## CuAs2PtO6 (space group R3)
MACE-MPA-0 (machine-learned potential) results
shear modulus (Hill average): 10.06 GPa
Young's modulus (Hill average): 27.54 GPa
elastic constant C11: 68.71 GPa
elastic constant C12: 34.39 GPa
elastic constant C13: 8.03 GPa
elastic constant C33: 77.82 GPa

## InScS$_2$ (space group #194), under biaxial strain of +0.5% in the (10$\bar{1}$0) plane
r2SCAN+rVV10+SOC results
volume: 22 Å³/atom

## AlLiPdSc (space group #119)
BEEF-vdW results
density of states within about 0.2 eV of the Fermi level: 0.817 states/eV per atom
mean Fermi velocity: 3.028 10⁵ m/s
shear modulus (Hill average): 43.55 GPa
Young's modulus (Hill average): 112.2 GPa
elastic constant C11: 124.1 GPa
elastic constant C12: 70.08 GPa

## L10 RhV
M06-SX results
density of states within about 0.2 eV of the Fermi level: 0.552 states/eV per atom
mean Fermi velocity: 9.008 10⁵ m/s

## ordered Al$_{0.75}$Ga$_{0.25}$N (space group #221)
r2SCAN results
volume: 9 Å³/atom

## SnIr$_2$Mn (space group #225), at the lattice parameters of MnIr$_2$Ga
MS-PBEl results
calculated band gap: 0.0 eV

## IrNi3Co6Al2 (space group P3m1)
r2SCAN results
magnetic moment: 1.0 μB/atom

## C7H13Cl2N (space group P212121), at 0.5 GPa
r2SCAN+D3(BJ) results
lowest optical phonon at the zone centre (negative if imaginary): 31.38 cm⁻¹

## ordered CsBaP$_{0.5}$As$_{0.5}$ (space group #99)
RPA@r2SCAN results
formation energy: -0.9 eV/atom

## C$_5$H$_{12}$Cl$_2$N$_4$OZn (space group #2), 1.5 GPa
HSE06+D3(BJ) results
volume: 9 Å³/atom
lab value: C5H12Cl2N4OZn (P-1) at ambient pressure: volume 11.14 Å³/atom (100 K, diffraction)

## Cd4Cu2S5O (space group C2/m), at 2.5 GPa
PBEsol results
lattice constant a: 5.475 Å
lattice constant b: 13.97 Å
lattice constant c: 5.472 Å
density: 6.060 g/cm³
mean distance to the nearest neighbour: 2.293 Å
shortest distance from S to its first shell of neighbours: 2.264 Å

## Ba$_2$SO (space group #51)
N12 results
formation energy: -2.1 eV/atom

## ordered TlLiSe$_{0.5}$Te$_{0.5}$ (space group #99)
HSE06 results
volume: 27 Å³/atom

## C2N2S3 (space group Pnma), at 6 GPa
r2SCAN+D3(BJ) results
hole mass (harmonic mean over directions): 1.760 m_e

## AgH$_2$OCl (space group #51)
MACE-MPA-0+D3(BJ) (machine-learned potential) results
volume: 14 Å³/atom

## RuZrSi (space group #62)
PBEsol results
density of states within about 0.4 eV of the Fermi level: 0.549 states/eV per atom